Compound; Symmetry; Case; Functional; Volume [Å³/atom]; measured
GaVO3; P63/mmc; -; r2SCAN+U; 10.4; -
ScMn4P2; P42/mnm; -; DFT (r2SCAN); 13.5; -
CrB-type tantalum monoboride; -; -; DFT (r2SCAN); 11.2; volume 11.21 Å³/atom (diffraction)
Sc5SiSe4; I4/m; -; r2SCAN+rVV10; 20.3; -
Ba7Sr8Mg(O2)16; P1; -; r2SCAN0; 15.3; -
Eu2RuH6; Fm-3m; -; DFT (r2SCAN); 11.5; -
AgZnGaSe3; C2221; -; DFT (r2SCAN); 24.1; -
Al8Sb7N; C2; -; r2SCAN+rVV10; 25.7; -
IrSn2; Fm-3m; -; DFT (r2SCAN); 21.5; volume 21.22 Å³/atom (diffraction)
K2Zn2O3; P21/c; -; hybrid DFT (HSE06); 15.0; -
AgBSe2; I-42d; -; DFT (r2SCAN); 19.1; -
Ca4HfZr4Ge7O28; P1; no spin; DFT (r2SCAN); 13.6; -
NdZrSb; I4/mmm; -; DFT (PBEsol); 25.9; -
RbC4O3N2H4I; P21/c; -; DFT (r2SCAN); 15.0; -
Co2Pt; I4/mmm; -; DFT (r2SCAN); 12.4; -
Mg3BiSb; P3m1; -; r2SCAN+rVV10; 26.7; -
ZrFe3Si2; C2/m; -; DFT (r2SCAN); 13.7; -
danburite (CaSi2B2O8); -; -; DFT (r2SCAN); 10.5; volume 10.45 Å³/atom (298 K, diffraction)
Hg8Zn7VO16; C2/m; -; r2SCANh; 13.3; -
LaIn2Bi; P4/mmm; -; DFT (r2SCAN); 28.7; -
ScInSn; Cmcm; -; DFT (r2SCAN); 23.2; -
NdNi4Ga6; P-6m2; -; DFT (r2SCAN); 14.8; -
Cs4ZrTe4; P-1; -; r2SCAN+rVV10; 47.8; -
ZrRuP; Pnma; -; r2SCAN+rVV10; 15.2; -